{"compound": "C12H16Cl2AgN4O8", "space_group": "P-1", "method": "DFT-LDA", "theoretical band gap [eV]": 0.0}
{"compound": "Co4NbGe6", "space_group": "I-42m", "method": "PET-OMat-S (machine-learned potential)", "remark": "without LO-TO splitting", "top zone-centre optical mode [cm⁻¹]": 331}
{"compound": "C20H14N4", "space_group": "P-1", "system": "under 3 GPa pressure", "method": "HSE06+D3", "mean atomic volume [A^3/atom]": 8, "lab value": "C20H14N4 (P-1) at ambient pressure: volume 10.10 Å³/atom (150 K, diffraction)"}
{"compound": "Ga4Pt2Zn3", "space_group": "C2/m", "method": "PET-OMat-S (machine-learned potential)", "bulk modulus B [GPa]": 89}
{"compound": "Co2PdAsTe", "space_group": "P21/m", "method": "AM05", "density of electronic states g(E) within roughly 0.2 eV on either side of the Fermi level [states/eV per atom]": 0.519}
{"compound": "CoCrF6", "space_group": "R-3", "method": "r2SCAN+rVV10", "ΔE_f [eV/atom]": -2.7}
{"compound": "GaZn4Pt2Si", "space_group": "P-62m", "method": "GGA-PBEsol", "density of electronic states g(E) within roughly 0.4 eV on either side of the Fermi level [states/eV per atom]": 0.158, "ΔE vs. P-6m2 order [meV per atom]": -16.83}
{"compound": "ZrTiCo2", "space_group": "Fm-3m", "system": "-1.6% biaxial strain in the (111) plane", "method": "PET-OMat-S (machine-learned potential)", "total energy per atom referenced to zero strain [meV per atom]": 4.341, "half-trace of the in-plane stress tensor (compression negative) [GPa]": -2.803}
{"compound": "LiNbO3-type ZnSnO3", "space_group": "R3c", "method": "SCAN+rVV10", "theoretical direct gap E_g,dir [eV]": 1.913, "lab value": "band gap 3.4 eV"}
{"compound": "Mg2Co3Ga", "space_group": "R-3m", "method": "DFT-LDA", "ΔE_f [eV/atom]": -0.1}
{"compound": "AlGa4InSb6", "space_group": "Pmm2", "method": "r2SCAN meta-GGA", "electron effective mass m* [m0]": 0.03}
{"compound": "Mo3TiS2Se4Te2", "space_group": "P3m1", "method": "DFT-LDA", "magnetic moment [μ_B/atom]": 0.0}
{"compound": "Mg2STe", "space_group": "I-42d", "method": "GGA-PBEsol", "electron effective mass m* [m0]": 0.20}
{"compound": "MnPt5Ga4", "space_group": "P4/mmm", "method": "GGA-PBEsol", "remark": "without LO-TO splitting", "top zone-centre optical mode [cm⁻¹]": 239}
{"compound": "PbSn3O8", "space_group": "Pm", "system": "biaxial ε_∥ = -2%, (001) plane", "method": "DFT-LDA", "50th-percentile optical transition energy [eV]": 6.596}
{"compound": "MoMnAs2", "space_group": "Pmn21", "system": "magnetic configuration: parallel", "method": "GGA-PBEsol", "mean atomic volume [A^3/atom]": 15}